Simulation summary

compound & space group & case & lab value & theory & volume [Å³ per atom] \\
\hline
hexagonal Hf$_4$N$_2$AsSb & P$\bar{6}$m2, no. 187 & - & - & mBEEF & 15.5 \\
tetragonal K$_2$CdGeSe$_4$ & I$\bar{4}$, no. 82 & - & - & r2SCAN & 30.8 \\
orthorhombic CdGePBi & I2$_1$2$_1$2$_1$, no. 24 & - & - & r2SCAN+rVV10 & 27.5 \\
trigonal Ga$_4$P$_2$AsSb & P3m1, no. 156 & - & - & PET-OMat-S (machine-learned potential) & 23.8 \\
trigonal LiRuF$_6$ & P312, no. 149 & (11$\bar{2}$0) biaxial strain, ε = +3% & - & r2SCAN & 12.3 \\
monoclinic CoPt$_2$Ni & P2/m, no. 10 & (001) biaxial strain, ε = +1.2% & - & PBEsol & 13.3 \\
monoclinic KHClI & Pm, no. 6 & 8 GPa & - & LDA & 21.1 \\
cubic Sr$_6$ZrO$_8$ & Fm$\bar{3}$m, no. 225 & - & - & PBEsol & 17.0 \\
rhombohedral SnGeSSe & R3m, no. 160 & (0001) biaxial strain, ε = +4.5% & - & PBEsol & 23.6 \\
rhombohedral LaAuO$_2$ & R$\bar{3}$m, no. 166 & 8 GPa & - & r2SCAN & 18.1 \\
cubic VIr$_3$ & Pm$\bar{3}$m, no. 221 & - & volume 13.83 Å³/atom (diffraction) & HSE06 & 13.6 \\
monoclinic Y$_2$Ag$_2$SeS$_3$ & Cm, no. 8 & - & - & PBEsol & 23.1 \\
InBSb2 & P-4m2 & -0.8% uniaxial strain along [001] & - & TM & 25.1 \\
dolomite CaMgC$_2$O$_6$ & - & +1% uniaxial strain parallel to [0001] & unstrained CaMgC2O6 (R-3): volume 10.69 Å³/atom (diffraction) & PBEsol & 10.7 \\
cubic CaAgP & F$\bar{4}$3m, no. 216 & - & CaAgP (P-62m): volume 19.93 Å³/atom (diffraction) & r2SCAN & 21.9 \\
wurtzite MgTe & P6$_3$mc, no. 186 & 3 GPa & MgTe (P63mc) at ambient pressure: volume 32.42 Å³/atom (diffraction) & PBEsol & 31.1 \\